- CdMgSSe [Pmm2]: LAK computed band gap 2.4 eV
- In2AlN3 [Cmc21]: RPBE computed band gap 0.9 eV
- Ti8CN3 [P2/m], +1.5% uniaxial strain along [010]: r²SCAN density of states within about 0.4 eV of the Fermi level 0.505 states/eV per atom, energy relative to the unstrained cell 3.264 meV/atom, uniaxial stress, positive in tension 5.690 GPa
- HfVN2 [P4/mmm], keeping the HfNbN2 lattice: PW91 density of states within about 0.2 eV of the Fermi level 0.697 states/eV per atom, mean Fermi velocity 3.303 10⁵ m/s, spin polarisation near the Fermi level 59.44 %, largest spin moment on one atom 1.719 μB
- Ge5Si [Imm2], -1% [100] uniaxial strain: PET-MAD-S 1.6 (machine-learned potential) lowest optical phonon at the zone centre (negative if imaginary) 80.80 cm⁻¹
- SiS2-type BeCl2, (100) in-plane biaxial strain of -1%: GW (G0W0@PBE) computed smallest direct gap 9.454 eV
- Hf3ZrO8 [P-4m2], (110)-plane biaxial strain: +1.6%, cell clamped out of plane: DFT-LDA mean distance to the nearest neighbour 2.058 Å, shortest distance from Hf to its first shell of neighbours 2.055 Å, longest distance from Hf to its first shell of neighbours 2.362 Å
- zinc-blende CdS [F-43m], -1% uniaxial strain along [001]: Stillinger-Weber (force field) energy relative to the unstrained cell 0.690 meV/atom, uniaxial stress, positive in tension -0.888 GPa
- pyrite-type TiO2, under an applied pressure of 8 GPa: GGA-PBE electron effective mass 0.78 m_e [experimental value: TiO2 (anatase, I41/amd) at ambient pressure: electron mass = 1 m_e (approximate)]
- Ge4SSe2Te [Pm], (001) in-plane biaxial strain of +0.75%: GGA-PBEsol computed smallest direct gap 0.722 eV
- Ta2TiC2Si [I4mm]: GGA-PBEsol (remark: doubtful) Drude plasma energy (along c) 0.807 eV, resistivity times mean free path, ρλ (along c) 268.4 10⁻¹⁶ Ω m²
- Ga3PAsBi [Imm2]: MACE-MPA-0 (machine-learned potential) (remark: without LO-TO splitting) highest zone-center phonon 322 cm-1
- LaFe3Si2 [P6/mmm], +1.2% biaxial strain in the (0001) plane: GGA-PBE magnetic moment 0.0 μB/atom
- Hf2ZrCN2 [Imm2]: r²SCAN volume 12 Å³/atom
- Cu2Ti3TeP6O24 [R3], (0001) in-plane biaxial strain of +1.5%: PBE0+D3(BJ) computed smallest direct gap 2.975 eV
- Na2AgSn [P63/mmc]: GGA-PBE density 4.248 g/cm³, mean distance to the nearest neighbour 3.050 Å, lattice constant a 4.854 Å, lattice constant c 10.44 Å, mean distance from the Ag site to its 3 nearest neighbours 2.802 Å
- K4BeP2 [R-3m]: GGA-PBEsol (remark: without LO-TO splitting) highest zone-center phonon 859 cm-1
- Al3As2Sb [P3m1], +1.5% [1-100] uniaxial strain: GGA-PBEsol energy relative to the unstrained cell 1.589 meV/atom, uniaxial stress, positive in tension 1.392 GPa
- WSe2, sheet: SCAN (remark: without LO-TO splitting) highest zone-center phonon 309 cm-1
- Ba2SrCaTi4O12 [I4/mmm], (110)-plane biaxial strain: +2%, cell clamped out of plane: DFT-LDA computed smallest direct gap 1.766 eV
- In2TeSe [R3m]: PET-OMat-S+D3(BJ) (machine-learned potential) (remark: without LO-TO splitting) highest zone-center phonon 208 cm-1
- InGaSe3 [P63/mmc], on the lattice of InGaS3: GGA-PBEsol (remark: doubtful) density of states within about 0.2 eV of the Fermi level 0.022 states/eV per atom
- ScInAlGaN4 [P2/m]: WC volume 11 Å³/atom
- TaNbN2 [Pmm2]: GGA-PBEsol lattice constant a 2.863 Å, lattice constant b 2.929 Å, lattice constant c 5.071 Å, density 11.79 g/cm³, mean distance to the nearest neighbour 2.208 Å, shortest distance from N to its first shell of neighbours 2.201 Å
- W3Al [Pm-3n]: DFT-LDA density of states within about 0.2 eV of the Fermi level 0.404 states/eV per atom
- Cd8S7Se [P3m1], +1.5% [1-100] uniaxial strain: PBEsol+D3(BJ) volume 25 Å³/atom
- H2ZrWO6 [R-3]: GGA-PBEsol formation energy -2.0 eV/atom
- GeSc4Te7 [P-3m1]: rev-vdW-DF2 hole mass (harmonic mean over directions) 0.366 m_e
- InI, sheet, +0.8% biaxial strain in its plane: PET-OMAD-S (machine-learned potential) energy relative to the unstrained cell 0.676 meV/atom, mean in-plane stress, positive in tension 0.232 N/m
- SiGe2 [P-3m1]: GGA-PBEsol density 4.411 g/cm³, mean distance to the nearest neighbour 2.396 Å, lattice constant a 3.949 Å, lattice constant c 9.666 Å, mean distance from the Si site to its 4 nearest neighbours 2.395 Å
- ReO3 [P6322], (0001) in-plane biaxial strain of -3%: GGA-PBE volume 11 Å³/atom [experimental value: unstrained ReO3 (Pm-3m): volume = 13.02 Å³/atom (diffraction)]
- Mo6Al7 [R-3m]: SevenNet-0 (machine-learned potential) (remark: without LO-TO splitting) highest zone-center phonon 493 cm-1